P [Cmce], neutral P interstitial, 24-atom cell, from the pure elements / PBE+D3(BJ) / defect formation enthalpy ΔH_f: 2.15 eV
Ag3In3Sn2 [P3m1], Zn-on-In substitution (next to 9 In and 3 Sn), 1 in 12 / PET-OMat-S (machine-learned potential) / substitution energy E_sub: 0.32 eV
alpha-NaFeO2-type HfN2Sr, (11-20) facet, 4.9 Å film / DFT (LDA) / electron affinity (EA): 2.75 eV
double perovskite Ba2MoNiO6 [Fm-3m] / DFT-PBE / lattice constant a: 8.105 Å [lab value: a = 8.049 Å (diffraction)]